Calculated properties

- SrCaYRuO6 (P21): r²SCAN maximum magnetic moment on an individual atom 1.60 μB, saturation magnetization 0.00 T, energy advantage of parallel spin alignment over the best alternative arrangement -29 meV per magnetic atom
- CaCdSn (P-62m): r2SCAN, with independent particles extinction coefficient k of the film at 193 nm 1.81, refractive index n of the film at 193 nm 0.83
- As₂S₅ (diarsenic pentasulfide) (Pccn), (001) facet: r²SCAN ionization potential 5.95 eV
- NaMnCl₄ (P2/c): r2SCAN+rVV10 ΔHf -1.64 eV atom⁻¹
- Y₄NiAg (111) (F-43m), without spin polarization: r²SCAN surface energy σ 1.04 J/m2
- Nb5AlSn2 (I4/mcm): r²SCAN K0 165 GPa
- Ba₃Sr₃Bi₂N₂ (11-20) (P6₃/mmc): r2SCAN+rVV10 surface energy σ 0.72 J/m2
- NaCd3 (Fm-3m): r2SCAN+rVV10 bandwidth of hyperbolic dispersion 0.00 eV, CIELAB chroma 3, lightness index L* 95, CIE a* 0.00, b* component in CIE L*a*b* color space 3, lowest plasma energy Ep over electric-field directions 7.62 eV
- Zr₃Ta₃N (Fd-3m): G0W0 from r2SCAN G0W0 quasiparticle lifetime of electrons 2 eV above the Fermi level 6.3 fs, single-shot GW inelastic MFP of excited electrons at 2 eV 1.1 nm, single-shot GW inelastic MFP of excited electrons at 5 eV 0.4 nm, G0W0 hole lifetime at 2 eV 2.8 fs, hole IMFP at 2 eV (G0W0) 0.5 nm
- SrCu3O4 (Pm-3n): r2SCAN+U r²SCAN+U fraction of the positive part of CTE(300 K) compensated by modes with γi < 0 0.00 %, average linear thermal expansion coefficient at room temperature from r2SCAN+U in the full quasi-harmonic approximation 10.0 10⁻⁶/K, r2SCAN+U thermoelastic relaxation strength Δ at room temperature 12.53 parts per thousand
- Ho₆TaO₁₂ (R-3): r²SCAN (remark: 4f levels left out) calculated band-gap energy 0.59 eV
- Ag2(NO3)Cl (Pnma): a learned potential, harmonic, on a structure that the potential relaxed and DFT didn't lowest Γ-point optical phonon frequency from a machine-learned potential (negative if imaginary) -67 cm⁻¹, maximum phonon frequency at Γ from a machine-learned interatomic potential (no NAC) 1433 cm⁻¹, lowest cell-doubling zone-boundary phonon frequency (MLIP, imaginary modes shown as negative) -66 cm⁻¹, largest imaginary phonon frequency from a machine-learning potential (given as negative, 0 if none) -67 cm⁻¹, highest phonon frequency from a machine-learned interatomic potential 1433 cm⁻¹
- Y5Cu2Bi (I4/mcm), (001) surface: r²SCAN workfunction 3.69 eV
- Mg₂In₂Te₅ (P-3m1): r2SCAN+rVV10 calculated band-gap energy 0.83 eV
- ScHf₄N₄ (I4/m): Eliashberg theory (on r2SCAN's linear response, with PBEsol's spin-orbit correction) Sommerfeld constant from r2SCAN with any spin-orbit coupling correction included 12.07 mJ/(mol K²), anisotropic Migdal–Eliashberg critical temperature Tc (r²SCAN, SOC-corrected where applicable) 10.3 K, electron-phonon interaction constant λ 0.68, isotropic Eliashberg Tc 7.0 K, relative spread of the superconducting gap over the Fermi surface (r2SCAN, with any SOC correction) 94 %, clean-limit London penetration depth (r2SCAN, with any spin-orbit correction) 63 nm
- Bi₄O₅I₂ (P2₁/c): r2SCAN+rVV10 net magnetic moment μ 0.00 μB per atom
- Ba₄ZrO₆ (R-3c), temperature: 300: Boltzmann equation in the hybrid HSE06 average lattice thermal conductivity at room temperature from the Boltzmann transport equation (HSE06) 1.79 W/mK, LTC in the most thermally resistive direction at room temperature from the phonon Boltzmann equation at the HSE06 level 1.49 W/mK, κph anisotropy ratio (max/min, 300 K, HSE06-BTE) 1.60, average phonon linewidth as a percentage of frequency at room temperature from a BTE calculation at the HSE06 level 3.72 %, κC/(κP + κC) at room temperature (phonon BTE, HSE06) 23.02 %
- olivine-type Mg₂SiSe₄: r2SCAN+rVV10 κph,a (300 K, r2SCAN BTE) 2.32 W/mK, κL along b at room temperature (r2SCAN, phonon BTE) 3.10 W/mK, c-axis phonon thermal conductivity κph at room temperature (Boltzmann transport equation, r²SCAN meta-GGA) 4.57 W/mK, phonon MFP at 50% of cumulative κL at room temperature from the Boltzmann transport equation with r2SCAN 35.9 nm, isotope-pure κph at room temperature, averaged over directions (BTE, r2SCAN) 3.43 W/mK, fractional four-phonon contribution to the inverse lifetime of heat-carrying phonons at room temperature from Boltzmann transport theory at the r2SCAN level 6.0 %
- Sr₄LaTe₅ (I4/mmm): r2SCAN+rVV10 reflectance difference between polarizations at 555 nm 1 points
- Zr₂CuSb₃ (P-4m2), compare: mixture: RPBE RPBE equilibrium volume 22.84 A^3/atom, RPBE formation energy -0.448 eV atom⁻¹ [measured: volume 22.51 Å³/atom (diffraction)]
- wurtzite carborundum: r2SCAN+rVV10 modulus of elasticity in shear 201 GPa, Young's modulus 467 GPa [measured: SiC (alpha, P63mc): shear modulus 186 GPa (293 K); SiC (mixed 4H and 6H, P63mc): Young's modulus 435 GPa (ceramic, 1.5 wt% C added, about 0.6 wt% O in powder)]
- Y₃CuAl₃Si₂ (P-62m): r²SCAN ΔHf -0.68 eV atom⁻¹
- Sc12Ni6Al (Im-3): r²SCAN volume 19.0 A^3/atom
- K₄GeSe₄ (Pnma): r2SCAN+rVV10 modulus of elasticity in shear 10 GPa, Young's modulus 26 GPa
- Mg₂ZnS₃ (Cc): r2SCAN with the gap of HSE06, with independent particles extinction coefficient k of the film at 365 nm 0.00, refractive index n of the film at 365 nm 2.27
- CsNO₃ (caesium nitrate) (Pmmn), (111) facet: r2SCAN+rVV10 surface energy σ 0.26 J/m2
- ZnMn2O4 (I41/amd): r2SCAN+U K0 157 GPa [measured: bulk modulus 197 GPa]
- Sr2CuGeSi2 (Fmmm): r²SCAN modulus of elasticity in shear 51 GPa, Young's modulus 122 GPa
- filled Re3B-type V₃PN, element: V: r2SCAN, harmonic softest optical mode frequency at the Γ point (r2SCAN, negative for an unstable mode) 139 cm⁻¹, r2SCAN maximum zone-center phonon frequency without the nonanalytic correction 667 cm⁻¹, ω_min at cell-doubling q-points (r2SCAN, negative if imaginary) 71 cm⁻¹, phonon ω_min (r2SCAN, negative if imaginary, else 0) 0 cm⁻¹, maximum phonon energy ħω_max (r²SCAN) 679 cm⁻¹, mode-averaged phonon frequency ω_avg from the r2SCAN meta-GGA 322 cm⁻¹
- Ta₅GaSn₂ (I4/mcm): r²SCAN volume 18.1 A^3/atom
- Sb₅Se (Imm2): Meep, on r2SCAN+rVV10 extinction ratio of the wire grid at 365 nm 23.5 dB, wire-grid transmittance T at λ = 365 nm 74 %
- AgCdSeF (110) (Pmma): r²SCAN ionization potential 5.87 eV